DFT results

hexagonal WC | optB86b-vdW | longitudinal speed of sound: 7.06 km/s | transverse speed of sound: 4.29 km/s | Debye temperature: 643 K; vs observed: longitudinal speed of sound = 6655 m/s, transverse speed of sound = 3980 m/s, Debye temperature = 621 K (calorimetric, per gram-atom of alloy, low-temperature heat capacity)
ThCr2Si2-type BaPd2As2 | revPBE+D3 | longitudinal speed of sound: 4.16 km/s | transverse speed of sound: 2.23 km/s | Debye temperature: 271 K; vs observed: BaPd2As2 (ThCr2Si2-type tetragonal, I4/mmm): Debye temperature = 144 K (single crystal, calorimetric, specific heat)
CaBi2 (Cmcm) | optB88-vdW | longitudinal speed of sound: 2.82 km/s | transverse speed of sound: 1.49 km/s | Debye temperature: 156 K; vs observed: Debye temperature = 157 K (orthorhombic ZrSi2 type, single crystal, calorimetric, low-temperature specific heat in 500 Oe)
Ba-I | r²SCAN+D4 | longitudinal speed of sound: 2.16 km/s | transverse speed of sound: 1.30 km/s | Debye temperature: 105 K; vs observed: longitudinal speed of sound = 2080 m/s (bcc, 293 K), transverse speed of sound = 1160 m/s (W type (bcc)), Debye temperature = 110 K (low temperature)
hcp Co | BEEF-vdW | longitudinal speed of sound: 6.09 km/s | transverse speed of sound: 3.32 km/s | Debye temperature: 492 K; vs observed: longitudinal speed of sound = 5.73 km/s (298 K), transverse speed of sound = 3.1 km/s (293 K), Debye temperature = 386 K (hcp, 298 K, calorimetric)
B1 CdO | rev-vdW-DF2 | longitudinal speed of sound: 4.99 km/s | transverse speed of sound: 2.44 km/s | Debye temperature: 346 K; vs observed: Debye temperature = 255 K (NaCl structure, diffraction, divalent-ion scattering factors, X-ray Debye-Waller factors)
YAB (YAl3(BO3)4) (R32) | vdW-DF2 | longitudinal speed of sound: 9.11 km/s | transverse speed of sound: 4.93 km/s | Debye temperature: 767 K; vs observed: Debye temperature = 820 K (calorimetric, approximate value, from 1.5-25 K data, specific heat)
AlB2-type MgB2 | DFT (PBEsol) | longitudinal speed of sound: 10.8 km/s | transverse speed of sound: 6.76 km/s | Debye temperature: 1023 K; vs observed: Debye temperature = 750 K (AlB2 type, calorimetric, specific heat)
LiSn2As2 (R-3m, rhombohedral) | rVV10 | longitudinal speed of sound: 3.27 km/s | transverse speed of sound: 1.75 km/s | Debye temperature: 192 K
rutile MnF2 (P42/mnm) | r²SCAN+D4 | longitudinal speed of sound: 5.85 km/s | transverse speed of sound: 2.66 km/s | Debye temperature: 367 K; vs observed: longitudinal speed of sound = 5.71 km/s (rutile, polycrystal), transverse speed of sound = 2.764 km/s (rutile, 293 K, Hill average of single-crystal constants, pulse ultrasonic), Debye temperature = 393 K (from elastic constants)
C15 ZrZn2 (Fd-3m, cubic) | BLYP | longitudinal speed of sound: 4.65 km/s | transverse speed of sound: 2.53 km/s | Debye temperature: 323 K; vs observed: Debye temperature = 340 K (single crystal, calorimetric, T^3 term of the specific heat below 7 K)
tetragonal TlSe | r²SCAN+D3 | longitudinal speed of sound: 2.42 km/s | transverse speed of sound: 1.33 km/s | Debye temperature: 144 K; vs observed: Debye temperature = 180 K (tetragonal)
GdRh (Pm-3m, cubic) | vdW-DF2 | longitudinal speed of sound: 3.57 km/s | transverse speed of sound: 1.60 km/s | Debye temperature: 190 K; vs observed: Debye temperature = 198 K (CsCl type, polycrystal, calorimetric, heat pulse calorimetry)
Gd3Ga5O12 garnet | AM05 | longitudinal speed of sound: 6.16 km/s | transverse speed of sound: 3.37 km/s | Debye temperature: 490 K; vs observed: longitudinal speed of sound = 6.393 km/s (garnet, single crystal, 298 K, Hill average of single-crystal constants, adiabatic, ultrasonic pulse), transverse speed of sound = 3.529 km/s (garnet, single crystal, 298 K, Hill average of single-crystal constants, adiabatic, ultrasonic pulse), Debye temperature = 515 K (garnet, from elastic constants)
Ir | AM05 | longitudinal speed of sound: 5.64 km/s | transverse speed of sound: 3.30 km/s | Debye temperature: 451 K; vs observed: longitudinal speed of sound = 5.38 km/s (298 K), transverse speed of sound = 3.05 km/s (fcc), Debye temperature = 420 K (low-temperature value)
NaCl-type LiH | vdW-DF2 | longitudinal speed of sound: 10.3 km/s | transverse speed of sound: 6.90 km/s | Debye temperature: 1095 K; vs observed: longitudinal speed of sound = 10.05 km/s (polycrystal, 298 K, 7Li isotope, ultrasound), transverse speed of sound = 6.83 km/s (polycrystal, 298 K, 7Li isotope, Voigt average of single-crystal constants, ultrasound), Debye temperature = 1190 K (calorimetric, 7Li isotope, low-temperature value)
GdAgGe (P-62m) | vdW-DF3-opt2 | longitudinal speed of sound: 4.11 km/s | transverse speed of sound: 2.35 km/s | Debye temperature: 281 K
perovskite KTaO3 | r²SCAN+rVV10 | longitudinal speed of sound: 7.50 km/s | transverse speed of sound: 4.41 km/s | Debye temperature: 620 K; vs observed: Debye temperature = 594 K (cubic perovskite, from elastic constants, low-temperature limit)
ZrSiS (P4/nmm, tetragonal) | r²SCAN+D4 | longitudinal speed of sound: 7.34 km/s | transverse speed of sound: 4.43 km/s | Debye temperature: 565 K
LiCa3OsO6 (R-3c, rhombohedral) | r2SCAN meta-GGA | longitudinal speed of sound: 6.14 km/s | transverse speed of sound: 3.46 km/s | Debye temperature: 499 K
NaCl | BLYP | longitudinal speed of sound: 4.43 km/s | transverse speed of sound: 2.57 km/s | Debye temperature: 295 K; vs observed: longitudinal speed of sound = 4.666 km/s (isotropic speed), transverse speed of sound = 2.65 km/s (halite), Debye temperature = 306 K (from elastic constants, from Voigt-Reuss-Hill speeds of measured elastic constants)
fluorite-type CoSi2 (Fm-3m) | optB86b-vdW | longitudinal speed of sound: 7.42 km/s | transverse speed of sound: 3.71 km/s | Debye temperature: 527 K; vs observed: Debye temperature = 510 K
PrNi5 (P6/mmm, hexagonal) | DFT-LDA | longitudinal speed of sound: 5.43 km/s | transverse speed of sound: 2.81 km/s | Debye temperature: 397 K; vs observed: Debye temperature = 230 K (hexagonal)
SmPd2Al3 (P6/mmm, hexagonal) | SCAN | longitudinal speed of sound: 5.53 km/s | transverse speed of sound: 3.07 km/s | Debye temperature: 391 K
Ca2CuO3 (Immm, orthorhombic) | RPBE | longitudinal speed of sound: 6.55 km/s | transverse speed of sound: 3.68 km/s | Debye temperature: 500 K; vs observed: Debye temperature = 513 K (polycrystal, calorimetric, heat capacity fit)
rock-salt PbTe (Fm-3m) | BEEF-vdW | longitudinal speed of sound: 2.95 km/s | transverse speed of sound: 1.72 km/s | Debye temperature: 164 K; vs observed: longitudinal speed of sound = 2910 m/s, or 2.91 km/s (300 K, ultrasonic pulse-echo), transverse speed of sound = 1600 m/s, or 1.6 km/s (NaCl type), Debye temperature = 125 K (cubic, single crystal)
Na2Ti2As2O (I4/mmm, tetragonal) | rev-vdW-DF2 | longitudinal speed of sound: 5.18 km/s | transverse speed of sound: 2.77 km/s | Debye temperature: 349 K
3C-SiC | BEEF-vdW | longitudinal speed of sound: 12.1 km/s | transverse speed of sound: 7.74 km/s | Debye temperature: 1148 K; vs observed: longitudinal speed of sound = 11.2 km/s (cubic), Debye temperature = 1200 K (3C, 300 K); SiC (phase not stated): transverse speed of sound = 7.27 km/s (approximate)
orthorhombic ZnSb (Pbca) | vdW-DF2 | longitudinal speed of sound: 2.96 km/s | transverse speed of sound: 1.52 km/s | Debye temperature: 160 K; vs observed: longitudinal speed of sound = 3.912 km/s (300 K, Hill average of the ultrasonic elastic constants of Balazyuk et al.), transverse speed of sound = 2.245 km/s (300 K, Hill average of the ultrasonic elastic constants of Balazyuk et al.), Debye temperature = 225 K (orthorhombic, 80 K)
PtTe (R-3m) | rev-vdW-DF2 | longitudinal speed of sound: 2.98 km/s | transverse speed of sound: 1.54 km/s | Debye temperature: 175 K
beta-pyrochlore CsOs2O6 | MS2 | longitudinal speed of sound: 5.88 km/s | transverse speed of sound: 3.41 km/s | Debye temperature: 461 K; vs observed: Debye temperature = 232 K (β-pyrochlore)
RbC8 (Fddd, orthorhombic) | MS2 | longitudinal speed of sound: 8.85 km/s | transverse speed of sound: 5.37 km/s | Debye temperature: 326 K; vs observed: Debye temperature = 361.9 K (calorimetric, low-temperature calorimetry)